Simulation summary

1. L10 FeNi (P4/mmm): DFT-r2SCAN largest atomic moment 2.95 μB, magnetisation 1.84 T, size of the spin polarisation at Fermi level 55 %, lead of parallel spins over the best other order 136 meV per magnetic atom [expt.: FeNi (Fm-3m): saturation magnetisation = 1.6 T (300 K, saturation flux density, quasi-static); FeNi (alloy, Fm-3m): ordered moment = 2.6 μB (for Fe, neutron diffuse scattering)]
2. GaZn3Ni2 (P-3m1): DFT-r2SCAN net magnetic moment 0.0 μB per atom
3. Hf2Si3Se (Cmcm): r2SCAN+rVV10 formation energy -0.9 eV per atom
4. Ag2SeO4 (Fddd), (001) surface: DFT-r2SCAN surface energy 0.4 J/m²
5. ZrZnSe3 (P-3m1): evGW0 from r2SCAN least direct gap by evGW0 2.36 eV
6. ordered ZrNbSi2SbSe0.75S0.25 (P4mm): DFT-r2SCAN volume 19 Å³ per atom
7. Na2Ca9Sn3O4 (Cmmm): r2SCAN+rVV10 volume 21 Å³ per atom
8. Ta2AcCsO7 (P4/mmm): DFT-r2SCAN formation energy -3.2 eV per atom
9. Ba3PdV4P8O32 (C2): r2SCAN+U volume 13 Å³ per atom
10. VCa2SbO6 (Cmc2_1), (010) facet: DFT-r2SCAN surface energy 0.6 J/m²
11. Cu6P2Se5S3 (Pm): a fit to the RPA's screening (on r2SCAN's bands) inverse range of the screening 1.27 Å⁻¹
12. K2CuSbSe4 (I-4): DFT-HSE06 net magnetic moment 0.0 μB per atom
13. BiLi2Rb (Pmmn): r2SCAN+rVV10 volume 31 Å³ per atom
14. Rh3FeMg6B20 (Pm), (410) facet: DFT-r2SCAN surface energy 1.7 J/m²
15. MoNbInO7 (P-3): DD-r2SCANH with spin-orbit coupling computed band gap 4.4 eV
16. Pt3Ni5 (P3m1): DFT-r2SCAN shear modulus 90 GPa, Young's modulus 237 GPa